{"formula": "K2InP2S7", "sg": "No. 12", "xc": "r2SCAN+rVV10", "theoretical band gap [eV]": 2.31}
{"formula": "Au4SnGe (gold tin germanide)", "sg": "No. 2", "xc": "HSE06", "theoretical band gap [eV]": 0.00}
{"formula": "LaPt5Sb (lanthanum platinum antimonide)", "sg": "No. 148", "xc": "HSE06", "theoretical band gap [eV]": 0.00}
{"formula": "ZnCl2 (zinc chloride)", "sg": "No. 14", "xc": "HSE06", "theoretical band gap [eV]": 5.58}
{"formula": "NaMo2O2(PO4)(P2O7)", "sg": "P-1", "xc": "r2SCAN+U", "theoretical band gap [eV]": 2.80}
{"formula": "CaVO2(PO4)", "sg": "No. 14", "xc": "HSE06", "theoretical band gap [eV]": 3.94}
{"formula": "Ag-In-Ga compound Ag6InGa2", "sg": "No. 2", "xc": "r²SCAN", "theoretical band gap [eV]": 0.00}
{"formula": "MgScGaS4 (magnesium scandium gallium sulfide)", "sg": "No. 74", "xc": "HSE06", "theoretical band gap [eV]": 1.40}
{"formula": "LiCoPaO4 (lithium cobalt protactinium oxide)", "sg": "No. 74", "xc": "HSE06", "theoretical band gap [eV]": 4.38}
{"formula": "Gd2OSe2", "sg": "No. 62", "xc": "r²SCAN", "theoretical band gap [eV]": 1.98}
{"formula": "AgAu4In", "sg": "C2/m", "xc": "r²SCAN", "theoretical band gap [eV]": 0.00}
{"formula": "Ni3OF5", "sg": "No. 1", "xc": "HSE06", "theoretical band gap [eV]": 2.86}
{"formula": "Ta-Ru-Ga compound Ta6RuGa", "sg": "No. 200", "xc": "r²SCAN", "theoretical band gap [eV]": 0.00}
{"formula": "Mg-Hf-Au compound MgHfAu6", "sg": "No. 12", "xc": "HSE06", "theoretical band gap [eV]": 0.00}
{"formula": "C15H11FO", "sg": "Cc", "xc": "HSE06", "theoretical band gap [eV]": 3.28}
{"formula": "C12H8FN2O2V", "sg": "No. 2", "xc": "HSE06", "theoretical band gap [eV]": 3.46}
{"formula": "Y7Cu3Te12", "sg": "P1", "xc": "HSE06", "theoretical band gap [eV]": 1.00}
{"formula": "C28H40Cl4N2Nb", "sg": "P1", "xc": "r2SCAN+rVV10", "theoretical band gap [eV]": 0.75}
{"formula": "CuCo2Cl6 (copper cobalt chloride)", "sg": "No. 15", "xc": "HSE06", "theoretical band gap [eV]": 2.38}
{"formula": "Ba2Mg2Ga", "sg": "C2/c", "xc": "r²SCAN", "theoretical band gap [eV]": 0.00}
{"formula": "ZrCuSi2 (zirconium copper silicide)", "sg": "No. 139", "xc": "r²SCAN", "theoretical band gap [eV]": 0.00}
{"formula": "Hg2AuInS4 (mercury gold indium sulfide)", "sg": "No. 121", "xc": "HSE06", "theoretical band gap [eV]": 0.25}
{"formula": "BaNb2O6 (barium niobium oxide)", "sg": "No. 20", "observed": "band gap 3.77 eV (powder, diffuse reflectance)", "xc": "HSE06", "theoretical band gap [eV]": 4.45}
{"formula": "FeTeS", "sg": "No. 31", "xc": "HSE06", "theoretical band gap [eV]": 1.30}